Relaxed structures from a DFT study of interstitial Ag in MgF2 (P42/mnm)

They can include metastable forms and reference structures, such as a clean host or a free molecule. Learned potentials proposed many of the starting structures, and made any amorphous part.

A periodic cell (AgF52Mg26, charge +1), relaxed in r2SCAN with forces of up to 0.28 eV/Å left:
79
Lattice="9.2388 0 -3.0447 0 4.6194 -9.1341 4.6194 9.2388 0" pbc="T T T"
Mg 6.911 6.948 -10.716
F 10.144 8.313 -10.688
F 8.325 10.123 -10.684
Mg 11.547 11.482 -10.723
F 8.321 5.467 -10.574
F 10.182 12.976 -10.582
Mg 4.393 4.623 -9.21
Mg 9.529 4.554 -9.241
F 5.786 6.216 -9.218
F 3.226 7.808 -9.199
F 7.819 7.843 -9.192
Mg 4.605 9.217 -9.196
Mg 9.236 9.213 -9.174
F 6.025 10.575 -9.163
F 10.639 10.592 -9.191
F 12.7 12.159 -9.231
F 7.787 12.398 -9.192
F 1.399 6.004 -9.143
Ag 6.996 4.617 -8.299
Mg 2.337 6.967 -7.655
F 3.672 10.074 -7.68
Mg 6.937 11.474 -7.652
F 5.59 12.911 -7.738
F 5.27 3.446 -7.595
F 3.701 5.515 -7.631
Mg 6.969 7.183 -7.584
F 10.158 8.332 -7.63
F 5.514 8.385 -7.633
F 8.339 10.099 -7.622
F 12.956 10.053 -7.607
Mg 11.505 11.272 -7.602
F 8.618 5.856 -7.526
F 7.79 3.24 -6.218
F 6.07 5.974 -6.22
F 3.121 3.235 -6.101
Mg 4.553 4.595 -6.093
Mg 9.314 4.639 -6.079
F 1.499 6.017 -6.137
F 10.733 5.984 -6.088
F 3.227 7.846 -6.119
Mg 4.608 9.239 -6.117
Mg 9.251 9.213 -6.075
F 6.008 10.623 -6.11
F 7.808 7.908 -6.025
F 10.656 10.561 -6.043
Mg 2.307 2.267 -4.578
Mg 6.939 2.312 -4.588
F 0.892 3.698 -4.574
F 5.518 3.691 -4.616
F 10.121 3.678 -4.582
F 3.732 5.548 -4.6
F 8.319 5.5 -4.608
Mg 2.336 6.944 -4.578
Mg 6.924 6.895 -4.576
Mg 11.575 6.926 -4.586
F 5.528 8.28 -4.61
F 10.146 8.289 -4.574
F 8.351 10.152 -4.576
F 12.972 10.163 -4.605
F 1.38 1.38 -3.081
F 6.043 1.364 -3.067
F 3.187 3.225 -3.078
F 7.852 3.197 -3.078
Mg 4.594 4.611 -3.082
Mg 9.23 4.612 -3.068
F 6.011 5.987 -3.093
F 10.618 6.011 -3.089
F 3.225 7.845 -3.055
F 7.851 7.799 -3.053
F 12.442 7.847 -3.056
Mg 4.656 9.184 -3.06
Mg 9.251 9.205 -3.07
Mg 13.843 9.235 -3.089
F 3.64 0.88 -1.616
Mg 2.276 2.3 -1.564
F 5.531 3.723 -1.595
Mg 6.893 6.87 -1.562
F 3.723 5.534 -1.55
F 5.521 8.294 -1.54

A periodic cell (AgF52Mg26, atomic moments summing to 0.6 μB), relaxed in r2SCAN with forces of up to 0.29 eV/Å left:
79
Lattice="9.2388 0 -3.0447 0 4.6194 -9.1341 4.6194 9.2388 0" pbc="T T T"
Ag 9.121 6.721 -11.399
F 8.372 10.138 -10.662
F 10.136 12.913 -10.657
Mg 6.629 6.812 -10.554
F 10.367 8.528 -10.638
Mg 11.573 11.56 -10.645
F 7.753 5.181 -10.258
F 1.801 5.705 -9.287
F 10.651 5.991 -9.156
F 3.249 7.834 -9.167
F 7.795 7.824 -9.169
Mg 4.606 9.258 -9.151
F 6.012 10.642 -9.174
F 7.81 12.429 -9.171
Mg 4.571 4.579 -9.145
Mg 9.208 4.553 -9.119
Mg 9.254 9.233 -9.14
F 10.618 10.656 -9.128
F 12.562 12.272 -9.076
F 5.798 6.099 -8.975
F 5.547 3.675 -7.645
F 3.727 5.457 -7.566
F 8.335 5.515 -7.597
Mg 2.447 6.892 -7.634
Mg 6.933 6.922 -7.599
F 10.155 8.3 -7.642
F 5.551 8.364 -7.627
F 3.702 10.13 -7.636
F 8.328 10.123 -7.634
F 12.942 10.09 -7.634
Mg 6.936 11.514 -7.628
Mg 11.553 11.502 -7.612
F 5.504 12.895 -7.619
F 3.229 3.184 -6.129
F 7.863 3.196 -6.111
Mg 4.649 4.574 -6.109
Mg 9.269 4.595 -6.116
F 6.042 5.99 -6.087
F 10.676 5.986 -6.129
F 3.277 7.796 -6.099
F 7.846 7.849 -6.118
Mg 4.626 9.241 -6.12
Mg 9.253 9.221 -6.119
F 6.026 10.625 -6.106
F 10.648 10.607 -6.109
F 8.419 5.617 -4.654
F 12.971 10.065 -4.654
Mg 2.338 2.289 -4.601
Mg 6.941 2.299 -4.604
F 5.471 3.636 -4.624
F 0.94 3.688 -4.577
F 10.184 3.699 -4.573
F 3.73 5.512 -4.605
Mg 2.327 6.901 -4.598
Mg 6.952 6.926 -4.604
Mg 11.571 6.914 -4.621
F 5.567 8.321 -4.621
F 10.182 8.31 -4.618
F 8.345 10.116 -4.594
F 7.617 3.569 -3.233
F 1.434 1.374 -3.077
F 6.038 1.388 -3.106
F 3.23 3.223 -3.093
Mg 4.638 4.611 -3.097
Mg 9.266 4.747 -3.111
F 6.065 5.972 -3.106
F 10.662 6.078 -3.079
F 3.242 7.809 -3.096
F 7.883 7.802 -3.074
F 12.504 7.771 -3.09
Mg 4.646 9.21 -3.126
Mg 9.285 9.188 -3.096
F 5.566 8.206 -1.69
F 3.863 0.951 -1.621
Mg 2.391 2.293 -1.581
F 3.724 5.526 -1.569
Mg 6.972 6.859 -1.578
F 5.461 3.703 -1.535
Mg 4.756 8.976 -0.151

A periodic cell (AgF52Mg26, atomic moments summing to 0.6 μB), relaxed in r2SCAN with forces of up to 0.12 eV/Å left:
79
Lattice="9.2388 0 -3.0447 0 4.6194 -9.1341 4.6194 9.2388 0" pbc="T T T"
F 8.312 5.503 -10.673
Mg 6.901 6.895 -10.667
F 10.137 8.285 -10.693
F 8.285 10.104 -10.686
Mg 11.558 11.53 -10.729
F 10.136 12.919 -10.694
F 10.525 10.591 -9.316
Mg 4.604 4.593 -9.168
Mg 9.239 4.614 -9.16
F 1.387 6.003 -9.187
F 10.597 6.064 -9.19
F 7.811 7.797 -9.152
Mg 4.612 9.221 -9.162
Mg 9.185 9.163 -9.19
F 6.018 10.607 -9.155
F 7.834 12.428 -9.167
F 12.408 12.428 -9.208
F 6.008 5.982 -9.143
F 3.218 7.825 -9.149
F 12.657 9.767 -7.766
Mg 11.291 11.387 -7.781
F 5.506 3.681 -7.657
Mg 2.301 6.883 -7.661
F 5.548 8.321 -7.658
F 10.168 8.343 -7.66
F 3.696 5.477 -7.647
F 8.341 5.551 -7.649
Mg 6.9 6.901 -7.635
F 3.726 10.134 -7.64
F 8.34 10.119 -7.649
Mg 6.919 11.52 -7.646
F 5.528 12.932 -7.636
Ag 8.964 2.45 -6.736
F 3.276 3.171 -6.187
F 3.282 7.72 -6.201
Mg 4.639 4.602 -6.104
F 5.998 6.042 -6.094
F 10.654 6.105 -6.129
F 7.846 7.813 -6.131
Mg 4.619 9.177 -6.147
Mg 9.246 9.199 -6.118
F 6.017 10.625 -6.085
F 10.596 10.657 -6.103
Mg 9.178 4.917 -5.995
F 7.539 3.894 -5.563
F 1.203 3.915 -4.701
Mg 2.449 2.323 -4.624
Mg 6.873 2.352 -4.553
F 10.158 3.754 -4.601
F 3.703 5.522 -4.602
Mg 2.339 6.94 -4.638
Mg 11.553 6.921 -4.574
Mg 6.929 6.952 -4.566
F 5.54 8.315 -4.609
F 10.153 8.315 -4.581
F 8.37 10.122 -4.612
F 12.922 10.109 -4.578
F 5.328 3.594 -4.522
F 8.511 5.832 -4.415
F 6.018 1.369 -3.052
Mg 4.584 4.624 -3.054
F 6.012 6 -3.082
F 10.698 5.963 -3.062
F 12.46 7.834 -3.075
Mg 4.625 9.091 -3.057
Mg 9.231 9.227 -3.059
Mg 13.847 9.229 -3.055
F 3.195 3.216 -3.029
F 7.838 3.195 -3.007
Mg 9.238 4.604 -3.046
F 3.251 7.75 -3.048
F 7.77 7.906 -3.02
F 6.216 10.457 -3.042
F 3.75 0.927 -1.522
Mg 2.334 2.307 -1.528
F 5.513 3.693 -1.542
F 3.706 5.517 -1.532
Mg 6.921 6.898 -1.541
F 5.501 8.268 -1.506

A periodic cell (AgF52Mg26, charge -1), relaxed in r2SCAN with forces of up to 0.21 eV/Å left:
79
Lattice="9.2388 0 -3.0447 0 4.6194 -9.1341 4.6194 9.2388 0" pbc="T T T"
F 10.176 8.263 -10.662
F 8.316 10.066 -10.671
Mg 11.558 11.448 -10.653
F 8.33 5.445 -10.626
Mg 6.955 6.856 -10.632
F 10.151 12.85 -10.614
Mg 9.284 4.449 -9.162
F 1.351 6.05 -9.17
F 7.853 7.763 -9.174
F 5.937 10.613 -9.176
F 10.618 10.6 -9.154
F 7.805 12.421 -9.187
Mg 4.607 4.53 -9.127
F 5.972 5.953 -9.145
F 10.656 5.951 -9.1
F 3.254 7.723 -9.142
Mg 4.604 9.148 -9.134
Mg 9.26 9.159 -9.137
F 12.374 12.422 -9.145
F 10.41 8.348 -7.812
F 8.269 10.262 -7.839
F 1.086 3.95 -7.744
F 8.259 5.295 -7.667
Mg 6.779 11.582 -7.688
F 5.508 3.623 -7.604
F 3.665 5.392 -7.604
Mg 6.881 6.819 -7.643
Mg 2.323 6.858 -7.6
F 5.581 8.314 -7.647
F 3.608 9.961 -7.647
F 12.964 10.081 -7.605
Mg 11.544 11.463 -7.631
F 5.354 11.266 -6.383
F 3.363 7.726 -6.153
F 3.261 2.983 -6.093
F 7.836 3.088 -6.079
Mg 4.608 4.51 -6.088
Mg 9.204 4.509 -6.068
F 5.956 5.924 -6.107
F 10.722 5.896 -6.074
Ag 8.86 7.488 -6.106
Mg 4.786 9.293 -6.093
F 10.541 10.66 -6.101
Mg 8.742 9.927 -6.018
F 6.822 9.789 -5.641
F 10.149 3.642 -4.557
F 3.711 5.406 -4.585
Mg 6.882 6.845 -4.555
Mg 2.427 6.892 -4.612
F 12.902 10.062 -4.596
Mg 2.205 2.213 -4.539
Mg 6.902 2.218 -4.537
F 5.523 3.628 -4.546
F 0.946 3.692 -4.504
F 8.231 5.302 -4.499
Mg 11.616 6.864 -4.519
F 5.397 8.133 -4.502
F 10.39 8.334 -4.34
F 8.573 10.452 -4.199
F 10.632 5.943 -3.053
Mg 13.836 9.252 -3.074
F 1.356 1.324 -3.012
F 6.116 1.307 -2.959
F 7.87 3.105 -3.031
F 3.125 3.242 -3.008
Mg 4.598 4.532 -3.032
Mg 9.249 4.518 -3.024
F 5.993 5.931 -3.019
F 3.244 7.727 -3.013
F 12.578 7.717 -2.971
F 7.823 7.79 -3.019
Mg 4.594 9.144 -3.042
Mg 9.299 9.15 -2.982
F 3.708 0.84 -1.49
Mg 2.319 2.248 -1.526
F 5.531 3.628 -1.528
F 3.717 5.441 -1.507
Mg 6.918 6.859 -1.536
F 5.522 8.285 -1.52

A periodic cell (AgF52Mg26, charge -1), relaxed in r2SCAN with forces of up to 0.16 eV/Å left:
79
Lattice="9.2388 0 -3.0447 0 4.6194 -9.1341 4.6194 9.2388 0" pbc="T T T"
F 10.191 8.332 -10.628
F 8.36 10.113 -10.627
Mg 11.578 11.46 -10.617
Mg 7.054 7.023 -10.535
F 9.806 12.53 -10.49
F 8.82 5.99 -10.391
F 1.501 5.999 -9.151
Mg 4.771 13.839 -9.15
Mg 4.631 4.586 -9.129
Mg 9.291 4.637 -9.088
F 3.241 7.824 -9.108
Mg 9.291 9.237 -9.101
Mg 4.61 9.258 -9.128
F 10.729 10.545 -9.058
F 6.056 10.603 -9.115
F 12.517 12.415 -9.074
F 7.752 12.49 -9.056
F 6.015 6.047 -9.039
F 7.827 7.95 -9.002
F 0.943 3.722 -7.561
F 5.542 3.678 -7.6
F 3.733 5.521 -7.613
F 8.352 5.529 -7.571
Mg 2.311 6.892 -7.572
Mg 6.934 6.932 -7.57
F 5.543 8.337 -7.591
F 10.179 8.27 -7.604
F 12.993 10.122 -7.59
F 8.372 10.165 -7.597
Mg 6.928 11.527 -7.583
Mg 11.586 11.529 -7.575
F 3.687 10.04 -7.548
F 3.244 3.203 -6.064
F 7.864 3.208 -6.082
Mg 4.622 4.633 -6.104
Mg 9.257 4.598 -6.067
F 6.004 6.042 -6.097
F 10.671 5.973 -6.086
F 3.251 7.808 -6.056
F 7.848 7.788 -6.08
Mg 4.637 9.2 -6.068
Mg 9.252 9.187 -6.109
F 5.981 10.648 -6.099
F 10.664 10.587 -6.095
F 1.6 5.907 -5.976
F 8.485 1.005 -4.659
F 5.68 3.863 -4.681
F 8.148 10.006 -4.702
Mg 2.305 2.292 -4.579
Mg 11.6 6.847 -4.564
Mg 6.922 6.869 -4.558
F 10.083 8.212 -4.624
F 5.54 8.285 -4.564
Mg 6.918 2.288 -4.549
F 0.912 3.676 -4.533
F 10.162 3.679 -4.547
F 3.789 5.516 -4.522
F 8.354 5.509 -4.55
Mg 2.387 6.898 -4.514
F 5.394 1.82 -3.412
F 1.468 1.37 -3.052
F 3.201 3.213 -3.078
Mg 4.715 4.492 -3.068
F 12.872 7.347 -3.149
F 7.79 7.812 -3.071
Mg 9.079 9.272 -3.126
F 7.812 3.254 -3.031
Mg 9.261 4.595 -3.028
F 6.057 5.97 -2.999
F 10.685 5.953 -3.042
F 3.259 7.83 -3.006
Mg 4.679 9.222 -3.049
Ag 6.923 0.093 -2.393
F 3.695 5.361 -1.612
F 5.624 8.336 -1.558
F 3.702 0.87 -1.503
Mg 2.357 2.319 -1.523
F 5.588 3.706 -1.457
Mg 6.981 6.908 -1.494

A periodic cell (AgF128Mg64, charge -1), relaxed in r2SCAN:
193
Lattice="-9.2388 -9.2388 0 9.2388 -9.2388 0 0 -9.2388 12.1788" pbc="T T T"
F 6.024 -12.456 0.01
F 1.399 -12.445 0.004
F 3.217 -10.635 -0.001
F 1.41 -7.837 -0.001
F -1.399 -6.019 0.011
F 3.229 -6.029 0.005
Mg -4.607 -4.611 0.005
Mg -0.005 -4.623 0.005
Ag -6.902 -9.226 0.725
F -0.959 -17.59 1.539
Mg -2.314 -16.152 1.516
F -3.71 -14.762 1.509
F -0.904 -12.945 1.51
F 3.716 -12.934 1.526
Mg -2.301 -11.555 1.518
Mg 2.307 -11.545 1.525
Mg 6.964 -11.521 1.541
F 5.517 -10.156 1.519
F -3.656 -10.113 1.54
F 0.914 -10.143 1.522
F -0.889 -8.318 1.519
F 3.712 -8.332 1.522
Mg -2.341 -6.954 1.543
Mg 2.32 -6.927 1.526
F -3.687 -5.501 1.536
F 0.912 -5.537 1.528
F -0.921 -3.728 1.535
Mg 2.352 -16.038 1.586
F 0.939 -14.678 1.571
F -5.559 -13.037 1.574
Mg -6.954 -11.659 1.576
F -8.746 -10.582 1.725
F -5.112 -7.835 1.777
F -3.228 -17.064 3.048
F -1.404 -15.242 3.044
F -3.215 -12.465 3.044
F 6.024 -12.461 3.05
F -1.385 -10.646 3.05
F 3.222 -10.631 3.043
Mg -0.001 -9.233 3.045
Mg 4.629 -9.24 3.044
F 1.406 -7.843 3.043
F -1.396 -6.013 3.05
Mg -0.027 -18.497 3.056
F 1.337 -17.003 3.117
F 3.149 -15.111 3.146
Mg -4.608 -13.882 3.062
Mg -0.009 -13.828 3.061
Mg 4.632 -13.839 3.055
F -7.781 -12.571 3.132
F 1.395 -12.429 3.063
F -5.95 -10.707 3.124
F 7.692 -10.561 3.134
Mg -4.595 -9.204 3.057
F -3.055 -7.92 3.137
F 3.232 -6.046 3.064
Mg -0.005 -4.632 3.053
F 0.908 -19.403 4.585
F -0.915 -17.563 4.589
F 3.712 -17.542 4.593
Mg -2.298 -16.167 4.565
Mg 2.294 -16.145 4.595
F -3.695 -14.776 4.581
F 5.539 -14.774 4.57
F 0.888 -14.74 4.598
F -5.512 -12.973 4.597
F -0.921 -12.932 4.581
F 3.742 -12.907 4.586
F 8.326 -12.941 4.572
Mg -6.914 -11.563 4.595
Mg 6.899 -11.555 4.593
Mg -2.319 -11.54 4.565
Mg 2.322 -11.537 4.573
F 5.488 -10.163 4.588
F -3.702 -10.145 4.589
F 0.921 -10.147 4.564
F -0.857 -8.312 4.591
F 3.707 -8.328 4.563
Mg -2.27 -6.921 4.594
Mg 2.306 -6.938 4.573
F 0.891 -5.561 4.583
F 1.408 -21.699 6.108
F -1.408 -19.877 6.101
Mg -4.624 -18.464 6.083
Mg -0.002 -18.483 6.088
Mg 4.624 -18.466 6.089
F -3.214 -17.072 6.086
F 1.389 -17.073 6.101
F -6.019 -15.263 6.093
F -1.397 -15.244 6.088
F 3.213 -15.248 6.109
F 7.85 -15.245 6.107
Mg -4.616 -13.869 6.101
Mg 4.62 -13.865 6.083
Mg -9.231 -13.85 6.084
Mg -0.002 -13.839 6.102
F -3.221 -12.463 6.087
F 6.02 -12.471 6.106
F 1.406 -12.45 6.092
F -6.007 -10.637 6.102
F -1.4 -10.638 6.087
F 3.215 -10.623 6.098
Mg 0.014 -9.25 6.087
F 1.413 -7.85 6.099
F -3.204 -7.836 6.102
F -0.916 -22.181 7.592
Mg -2.313 -20.786 7.616
Mg 2.324 -20.772 7.614
F -3.701 -19.384 7.589
F 0.926 -19.373 7.602
F -5.523 -17.555 7.592
F -0.899 -17.564 7.61
F 3.697 -17.575 7.602
Mg -6.933 -16.165 7.616
Mg -2.29 -16.158 7.6
Mg 2.297 -16.177 7.613
Mg 6.943 -16.168 7.616
F -8.329 -14.76 7.6
F -3.699 -14.766 7.613
F 0.906 -14.766 7.617
F 5.545 -14.774 7.59
F 3.719 -12.954 7.6
F -5.523 -12.945 7.616
F -0.918 -12.944 7.613
Mg -2.325 -11.551 7.6
Mg 2.324 -11.549 7.616
F 0.913 -10.158 7.596
F -3.717 -10.146 7.611
F -0.909 -8.33 7.593
Mg -0.002 -23.06 9.107
F -3.217 -21.71 9.131
F 1.387 -21.647 9.108
F -1.36 -19.902 9.115
F 3.221 -19.866 9.139
Mg -4.594 -18.459 9.096
Mg 0.012 -18.483 9.129
Mg 4.613 -18.466 9.129
F -7.851 -17.081 9.121
F -3.181 -17.061 9.099
F 1.401 -17.081 9.14
F 5.989 -17.05 9.116
F 3.239 -15.308 9.106
F -6.017 -15.247 9.112
F -1.387 -15.241 9.125
F 7.846 -15.246 9.131
Mg -4.622 -13.867 9.137
Mg 4.631 -13.898 9.105
Mg 0.006 -13.843 9.137
F -3.229 -12.469 9.122
F 1.403 -12.463 9.11
F -1.43 -10.652 9.101
F 3.241 -10.633 9.12
Mg -0.016 -9.255 9.104
F 0.999 -23.852 10.559
Mg -2.282 -20.8 10.647
F 5.507 -19.393 10.638
F -3.578 -19.333 10.552
F -0.883 -17.557 10.641
F 8.209 -17.622 10.565
F -5.422 -17.479 10.562
Mg -2.286 -16.159 10.642
Mg 6.912 -16.154 10.648
F 3.623 -13.112 10.551
Mg -2.331 -11.555 10.64
F 0.817 -10.231 10.574
F -0.903 -22.186 10.654
F 3.724 -22.172 10.652
Mg 2.307 -20.792 10.656
F 0.917 -19.384 10.66
F 3.708 -17.566 10.66
Mg 2.32 -16.157 10.656
Mg -6.947 -16.146 10.653
F -3.697 -14.764 10.658
F 0.902 -14.777 10.652
F 5.533 -14.764 10.654
F -0.918 -12.949 10.659
Mg 2.338 -11.572 10.65
F 0.933 -25.866 11.981
F -5.532 -20.353 11.974
F 7.755 -19.85 12.139
Mg -4.482 -18.531 12.107
Mg 9.116 -18.441 12.123
F -3.137 -17.105 12.142
F -1.423 -24.476 12.165
F 3.196 -24.439 12.166
Mg 0.038 -23.14 12.159
F -3.186 -21.714 12.167
F -1.391 -19.871 12.176
Mg 0.005 -18.468 12.177
Mg 4.622 -18.482 12.176
F 6.016 -17.078 12.176
Mg 4.586 -13.808 12.157
F 1.428 -12.506 12.166

A periodic cell (AgF128Mg64, charge -1), relaxed in r2SCAN with forces of up to 0.10 eV/Å left:
193
Lattice="-9.2388 -9.2388 0 9.2388 -9.2388 0 0 -9.2388 12.1788" pbc="T T T"
Mg 0.035 -18.458 0.027
F 1.428 -17.054 0.023
F -1.388 -15.252 0.015
Mg -4.605 -13.861 0.015
F -5.989 -10.655 0.014
Mg -4.603 -9.241 0.004
Mg 4.617 -9.227 0.001
F 6.018 -7.824 0.002
F -5.986 -5.999 0.014
F 3.233 -6.02 0.006
Mg 0.004 -4.607 0.005
F 1.413 -3.223 0.012
F -1.368 -1.379 0
F -0.907 -17.576 1.534
Mg -2.305 -16.175 1.522
Mg 2.342 -16.151 1.537
F -3.697 -14.767 1.534
F 0.938 -14.76 1.507
F -5.531 -12.965 1.526
F -0.906 -12.962 1.515
F 3.687 -12.938 1.464
Mg -6.921 -11.556 1.53
Mg -2.301 -11.548 1.509
Mg 2.301 -11.531 1.512
Mg 6.959 -11.499 1.509
F -8.305 -10.141 1.541
F -3.697 -10.137 1.519
F 0.927 -10.129 1.485
F 5.576 -10.09 1.497
F -5.539 -8.338 1.507
F -0.916 -8.315 1.492
F 3.706 -8.324 1.525
Mg -2.308 -6.905 1.503
Mg 2.311 -6.914 1.515
F -3.699 -5.481 1.491
F 0.924 -5.499 1.519
F -0.893 -3.672 1.517
F -3.22 -17.068 3.047
F 1.393 -17.051 3.032
F -1.379 -15.295 3.025
Mg 0.018 -13.883 3.029
Mg 4.609 -13.765 2.983
F 1.425 -12.481 3.033
F -3.24 -12.448 3.023
F 5.986 -12.338 2.979
F -5.99 -10.667 3.025
F 3.34 -10.705 2.982
F -1.388 -10.644 2.982
Mg -4.634 -9.234 3.035
Mg 0.012 -9.235 3.029
Mg 4.637 -9.235 3.037
F -3.304 -7.763 2.988
F 1.389 -7.782 3.008
F 3.233 -6.017 3.046
F -1.424 -5.944 2.978
Mg 0.002 -4.597 3.041
Mg 0.019 -18.469 3.057
F 3.267 -15.25 3.058
Mg -4.616 -13.858 3.051
F -7.836 -12.441 3.066
F 7.87 -10.635 3.061
F 1.163 -10.079 4.32
F -0.971 -8.119 4.322
F 5.706 -14.427 4.416
F 3.6 -17.665 4.516
F 0.913 -14.803 4.549
F -0.971 -13.096 4.521
Mg -2.333 -11.552 4.544
Mg 2.386 -11.541 4.538
F -3.679 -10.085 4.54
Mg -2.462 -6.795 4.487
F 0.93 -19.375 4.571
F -0.907 -17.573 4.572
Mg -2.302 -16.169 4.561
Mg 2.328 -16.182 4.574
F -3.704 -14.772 4.567
F -5.537 -12.96 4.567
F 3.716 -12.957 4.556
F 8.313 -12.967 4.585
Mg 6.914 -11.559 4.564
Mg -6.885 -11.508 4.584
F 5.554 -10.121 4.57
F 3.703 -8.337 4.563
Mg 2.306 -6.936 4.554
F 0.915 -5.511 4.559
F 5.326 -16.346 5.764
F -1.388 -19.883 6.084
Mg -4.617 -18.479 6.09
Mg 0.009 -18.479 6.091
F -3.227 -17.071 6.089
F 1.397 -17.077 6.104
F -6.017 -15.277 6.097
F -1.384 -15.312 6.091
F 3.111 -15.171 6.091
Mg -9.216 -13.858 6.091
Mg -4.63 -13.866 6.091
Mg 0.005 -13.926 6.091
Mg 4.658 -13.936 6.059
F -3.271 -12.458 6.076
F 1.485 -12.535 6.095
F -7.822 -12.442 6.09
F 6.006 -12.435 6.107
Ag -0.369 -10.889 6.087
F 3.276 -10.673 6.091
F -5.973 -10.597 6.09
Mg -4.447 -9.079 6.095
F 1.316 -7.736 6.079
F -1.337 -6.174 6.082
Mg -0.509 -8.428 6.151
F -2.423 -8.57 6.539
F -0.919 -22.201 7.586
Mg -2.311 -20.786 7.61
Mg 2.353 -20.751 7.599
F -3.684 -19.364 7.617
F 0.923 -19.38 7.608
F -5.527 -17.575 7.609
F -0.913 -17.58 7.615
F 3.75 -17.532 7.633
Mg -6.937 -16.188 7.642
Mg -2.303 -16.171 7.618
Mg 2.328 -16.164 7.612
F -8.318 -14.756 7.626
F -3.698 -14.768 7.61
F 0.905 -14.802 7.636
F -5.529 -12.951 7.617
F 3.754 -12.97 7.611
Mg 2.407 -11.563 7.646
Mg -2.349 -11.548 7.633
Mg 6.84 -16.168 7.66
F 5.576 -14.694 7.672
F -0.969 -13.088 7.659
F -3.839 -10.262 7.684
F 1.173 -10.11 7.861
F -0.648 -7.94 7.989
Mg -0.008 -23.087 9.136
F 1.395 -21.686 9.114
F -1.377 -19.882 9.123
Mg -4.607 -18.472 9.144
Mg 0.014 -18.476 9.129
F -3.221 -17.07 9.133
F 1.415 -17.078 9.137
F -5.993 -15.24 9.136
F 3.233 -15.248 9.141
Mg -4.606 -13.848 9.127
F 1.441 -12.496 9.149
F -3.212 -21.67 9.156
F 3.185 -19.856 9.164
Mg 4.606 -18.491 9.152
F -7.713 -17.087 9.23
F 5.999 -17.078 9.186
F -1.384 -15.289 9.155
F 7.75 -15.137 9.191
Mg 0.015 -13.878 9.153
Mg 4.634 -13.837 9.161
F -3.206 -12.47 9.173
F 3.346 -10.711 9.199
F -1.39 -10.603 9.184
Mg 0.088 -9.247 9.198
F 3.708 -22.18 10.644
F -0.911 -17.571 10.647
F 0.925 -23.994 10.654
F -0.887 -22.159 10.667
Mg -2.291 -20.773 10.657
Mg 2.296 -20.788 10.653
F -3.665 -19.361 10.667
F 0.906 -19.383 10.657
F 5.527 -19.385 10.675
F -5.49 -17.555 10.677
F 3.705 -17.562 10.668
F 8.366 -17.548 10.711
Mg -2.309 -16.172 10.656
Mg 2.323 -16.159 10.655
Mg 6.95 -16.162 10.669
Mg -6.882 -16.138 10.687
F -3.7 -14.762 10.65
F 0.922 -14.77 10.675
F 5.527 -14.77 10.685
F 3.716 -12.965 10.687
F -0.892 -12.94 10.664
Mg 2.331 -11.562 10.671
Mg -2.288 -11.526 10.663
F 0.953 -10.159 10.727
Mg 0.009 -23.096 12.174
F -3.211 -21.692 12.174
F 1.395 -21.689 12.173
F 6.037 -21.668 12.176
F -1.388 -19.873 12.174
F 3.222 -19.872 12.168
Mg 0.002 -18.463 12.171
F -3.218 -17.062 12.177
F 1.399 -17.06 12.169
F -1.392 -15.244 12.162
Mg -4.597 -13.829 12.154

A periodic cell (AgF52Mg26, charge +1), relaxed in r2SCAN:
79
Lattice="9.2388 0 -3.0447 0 4.6194 -9.1341 4.6194 9.2388 0" pbc="T T T"
Mg 13.838 13.843 -12.166
F 8.276 10.126 -10.655
Mg 11.515 11.541 -10.655
F 8.326 5.531 -10.631
Mg 6.915 6.907 -10.647
F 10.108 8.312 -10.635
F 10.114 12.921 -10.649
F 5.913 6 -9.192
Mg 9.215 9.273 -9.155
F 10.572 10.686 -9.153
F 12.466 12.394 -9.152
Mg 4.554 4.57 -9.131
Mg 9.205 4.57 -9.15
F 1.389 5.976 -9.1
F 3.196 7.815 -9.121
Mg 4.568 9.241 -9.125
F 5.986 10.622 -9.111
F 7.802 12.419 -9.118
F 10.594 6.064 -9.015
F 7.845 7.758 -9.015
F 10.401 8.579 -7.673
F 0.905 3.713 -7.598
F 5.525 3.709 -7.619
F 8.059 5.255 -7.636
F 3.68 5.493 -7.572
Mg 2.273 6.91 -7.608
Mg 6.638 6.87 -7.644
F 5.449 8.352 -7.617
F 8.294 10.133 -7.625
F 12.901 10.128 -7.598
F 3.671 10.157 -7.607
Mg 6.882 11.535 -7.605
Mg 11.524 11.537 -7.626
Ag 9.22 6.942 -6.861
F 3.27 7.822 -6.165
F 7.83 3.116 -6.056
F 3.229 3.153 -6.076
Mg 4.623 4.54 -6.078
F 5.977 5.995 -6.051
Mg 4.598 9.28 -6.08
F 6.013 10.634 -6.053
F 10.594 10.715 -6.06
Mg 9.264 4.366 -6.026
F 10.855 5.749 -6.019
F 7.544 8.066 -6.007
Mg 9.153 9.482 -6.02
F 8.354 5.543 -4.654
F 10.06 8.283 -4.662
F 0.888 3.698 -4.587
F 3.772 5.484 -4.568
Mg 2.567 6.96 -4.607
Mg 2.286 2.322 -4.53
Mg 6.912 2.284 -4.517
F 10.11 3.617 -4.468
F 5.521 3.67 -4.532
Mg 6.84 6.913 -4.518
Mg 11.566 6.908 -4.528
F 5.408 8.285 -4.525
F 12.916 10.13 -4.534
F 8.305 10.196 -4.456
F 6.009 1.345 -3.025
F 1.341 1.428 -3.03
F 3.175 3.225 -3
F 7.804 3.227 -3.017
Mg 4.618 4.57 -3.006
Mg 9.205 4.622 -3.027
F 6.009 5.972 -3.019
F 10.602 6.015 -3.05
F 3.197 7.828 -2.996
F 7.808 7.802 -3.042
F 12.415 7.854 -3.03
Mg 9.218 9.19 -3.017
Mg 4.586 9.259 -3.012
F 3.656 0.851 -1.518
Mg 2.305 2.26 -1.487
F 5.527 3.684 -1.478
F 3.74 5.541 -1.5
Mg 6.881 6.912 -1.502
F 5.5 8.32 -1.514
